Task: estimate the HSEsol+SOC result for tantalum(IV) selenide (TaSe2) (space group No. 42) (under biaxial strain of +2% in the (010) plane, other dimensions fixed).
Answer: theoretical energy band gap 0.00 eV
In experiments on unstrained TaSe2 (P63/mmc), the band gap is 0 eV (a metal, no gap).

Q: What does r²SCAN give for rock-salt lead monotelluride (under +2.4% shear between [110] and [001])?
A: The theoretical energy band gap is 0.92 eV.
As measured, unstrained PbTe (rock salt, Fm-3m) has a band gap of 0.32 eV (300 K).

Task: estimate the rev-vdW-DF2 result for TiPt4S4Se6 (space group No. 156).
Answer: theoretical energy band gap 0.00 eV

Q: What does TM give for WMoS4 (space group Amm2)?
A: The theoretical energy band gap is 1.03 eV.
Measurements on WMoS4 (alloy, P63/mmc) find a band gap of 1.4 eV (photoluminescence at ambient conditions).

Q: What does M08-SO give for ZrTi2Pt3Si3 (space group No. 156) (+2% biaxial strain parallel to (0001))?
A: The theoretical energy band gap is 3.52 eV.

Q: What does GGA-PBEsol give for Sn4SiCGe4 (space group No. 1) (pressurized to 3 GPa) (remark: doubtful: the gap is so narrow that the bands may be crossed or inverted)?
A: The theoretical energy band gap is 0.10 eV.

Q: What does HISS give for Fe4ZnGa3 (space group No. 166) (-0.8% axial strain in the [1-100] direction)?
A: The theoretical energy band gap is 0.00 eV.

Task: estimate the HSE result for AgCl3 (space group No. 166).
Answer: theoretical energy band gap 2.25 eV

Task: estimate the GW (G0W0 from r2SCAN) result for AuZnI3 (space group No. 12) (remark: doubtful: the cell's symmetry or starting geometry may have kept it from a lower structure).
Answer: theoretical energy band gap 2.24 eV

Q: What does r2SCAN+SOC give for IrCu4Ag (space group No. 156) (+1% axial strain in the [11-20] direction)?
A: The theoretical energy band gap is 0.00 eV.

Q: What does GAM give for Ir3AgCu4 (space group Cm) (+1% biaxial strain in the (001) plane)?
A: The theoretical energy band gap is 0.00 eV.

Task: estimate the r²SCAN result for Ti6Al2O (space group No. 225) (using the Ti6In2O cell parameters) (remark: doubtful: the gap is so narrow that the bands may be crossed or inverted).
Answer: theoretical energy band gap 0.02 eV

Q: What does r²SCAN give for Mn2Co21B6 (space group No. 225) (-1.5% biaxial strain parallel to (001))?
A: The theoretical energy band gap is 0.00 eV.

Task: estimate the evGW@r2SCAN result for Na2La2SbCl5 (space group No. 139).
Answer: theoretical energy band gap 0.61 eV

Q: What does DD-PBE0 give for SbO2IF8 (space group No. 14) (pressurized to 8 GPa)?
A: The theoretical energy band gap is 6.93 eV.

Q: What does DD-RSH-CAM give for CuBS2 (space group P21)?
A: The theoretical energy band gap is 2.55 eV.
When CuBS2 (I-42d) is measured, the optical gap is 3.61 eV (at an unstated temperature, by diffuse reflectance, on a powder).

Q: What does HLE17 give for Mg2SnCdTe4 (space group No. 12) (remark: doubtful: so small a gap may close between the k-points)?
A: The theoretical energy band gap is 0.09 eV.

Q: What does HSE give for β-trilithium tantalate (uniaxially strained by -3% along [100], zero transverse strain)?
A: The theoretical energy band gap is 6.22 eV.
In the lab, unstrained Li3TaO4 (C2/c) shows a smallest direct gap of 4.85 eV (diffuse reflectance).

Task: estimate the evGW0@PBEsol result for V2MoO8 (space group No. 35) (under biaxial strain of +2% in the (010) plane, other dimensions fixed).
Answer: theoretical energy band gap 2.54 eV

Task: estimate the PBEsol+DMFT result for Ta2VO6 (space group No. 136) (remark: not the ground state).
Answer: theoretical energy band gap 2.23 eV

Task: estimate the GW (G0W0 from HSE06) result for Cu3NbS4 (space group P-43m) (on the lattice of Cu3VS4).
Answer: theoretical energy band gap 2.84 eV

Q: What does DD-RSH-CAM give for XeC2O4F2 (space group No. 12) (pressurized to 3 GPa)?
A: The theoretical energy band gap is 7.41 eV.

Q: What does PBEsol+DMFT give for AgMnTiSe4 (space group No. 12) (using the AgMnTiS4 cell parameters)?
A: The theoretical energy band gap is 0.00 eV.

Q: What does HSE give for In2Ga5P3As4 (space group No. 160) (pressurized to 3 GPa)?
A: The theoretical energy band gap is 1.24 eV.

Task: estimate the PBEsol+SOC result for Fe2Ga2S5 (space group No. 164) (remark: not the ground state).
Answer: theoretical energy band gap 0.00 eV

Q: What does HSE give for Al7P4Sb3 (space group No. 146)?
A: The theoretical energy band gap is 1.87 eV.

Task: estimate the r²SCAN result for Mg2CdZnTe4 (space group I-42m).
Answer: theoretical energy band gap 2.13 eV

Task: estimate the LDA result for K2LiScBr6 (space group No. 87).
Answer: theoretical energy band gap 3.02 eV

Task: estimate the r2SCAN+SOC result for NbVBr6 (space group No. 162) (using the NbVI6 cell parameters).
Answer: theoretical energy band gap 0.31 eV

Task: estimate the LDA result for Mg3Cd2ZnTe6 (space group P-4m2) (+1.5% uniaxial strain along [001]).
Answer: theoretical energy band gap 1.21 eV

Task: estimate the HSE result for KBe2F5 (space group No. 5) (+0.5% axial strain in the [001] direction).
Answer: theoretical energy band gap 9.46 eV

Task: estimate the HSE result for Ga3AlNP3 (space group No. 38).
Answer: theoretical energy band gap 0.25 eV